| Compound | Space group | System | Theory | Remark | Computed smallest direct gap [eV] | measured |
|---|---|---|---|---|---|---|
| 27R-carborundum | - | biaxial ε∥ = -1.2%, (0001) plane | GFN1-xTB (tight binding) | - | 3.106 | unstrained SiC (3C, F-43m): smallest direct gap = 6.0 eV (298 K) |
| monoclinic ordered RuGe₀.₅Si₀.₅ | P2₁ | (001) plane strained biaxially by +1.5%, remaining dimensions unchanged | HSE06@PBE | doubtful: the step to a band edge, which was taken from another method's bands, may not hold here | 0.299 | unstrained RuGe0.5Si0.5 (alloy, P213): band gap = 0.2 eV (electrical transport) |